Measurements on Co (Fm-3m) find a C12 of 160 GPa (298 K) and a C44 of 92 GPa (298 K). Measurements on Co (cubic close-packed (fcc), nanocrystalline, Fm-3m) find an ordered moment of 1.8 μB (film, 21.6 nm, for Co, 300 K, SQUID magnetometry). We ran DFT-PBEsol on beta-cobalt and found that its C<sub>12</sub> is 184.6 GPa, its C<sub>44</sub> is 157.6 GPa and its maximum atom-resolved spin moment is 1.631 μ_B.
In the lab, Ni (Fm-3m) shows a C12 of 150 GPa (fcc, single crystal, 300 K), a C44 of 122 GPa (fcc, single crystal) and an ordered moment of 0.6 μB (for Ni, reduced to saturation at 0 K). We ran DFT-PBE on Ni (Fm-3m) and found that its C<sub>12</sub> is 158.1 GPa, its C<sub>44</sub> is 129.4 GPa and its maximum atom-resolved spin moment is 0.657 μ_B.